formula	space group	case	experiment	functional	remark	result
platinum diselenide (PtSe2)	-	2D sheet	-	PBE	without LO-TO splitting	highest zone-center phonon 223 cm-1
orthorhombic ordered Si0.5Ge0.5	Imm2, #44	-	-	MACE-MPA-0 (machine-learned potential)	-	bulk modulus 78 GPa
orthorhombic BaSrZr2O6	Amm2, #38	shear strain of +3% between the [010] and [001] directions	-	optB86b-vdW	-	electron effective mass 0.61 m_e
L12 Au3Cu	-	+1% uniaxial deformation along [001]	-	EAM (force field)	without LO-TO splitting	highest zone-center phonon 155 cm-1
orthorhombic ordered GaAs0.25Sb0.75	Amm2, #38	-	-	PBEsol+D3	-	formation energy -0.15 eV/atom
zinc-blende boron phosphide	F-43m, #216	+2.4% isotropic strain within the (001) plane	unstrained BP (F-43m): static permittivity 11	PBE	-	static dielectric constant 9.3
Heusler TiRu2Al	Fm-3m, #225	-	-	r2SCAN+rVV10	-	elastic constant C44 102.0 GPa; Poisson's ratio (Hill average) 0.306; longitudinal speed of sound in a polycrystal 6.659 km/s; transverse speed of sound in a polycrystal 3.521 km/s; elastic Debye temperature 488.4 K
tetragonal RhCuAl2	P4/mmm, #123	-	-	MACE-MPA-0 (machine-learned potential)	-	volume 13.3 Å³/atom
ZrNbPt2	Amm2	-	-	PBEsol	-	density of states within about 0.2 eV of the Fermi level 0.572 states/eV per atom; mean Fermi velocity 3.875 10⁵ m/s
Bi2S3	-	sheet	-	HSE06@PBE	-	electron affinity 5.18 eV
rhombohedral In4GaAl2P7	R3m, #160	-1.5% uniaxial deformation along [11-20]	-	SevenNet-0+D3(BJ) (machine-learned potential)	-	volume 23.0 Å³/atom
trigonal Si2CGe	P3m1, #156	-	-	PBEsol	-	lattice constant a 3.484 Å; lattice constant c 11.80 Å; density 3.771 g/cm³; mean distance to the nearest neighbour 2.039 Å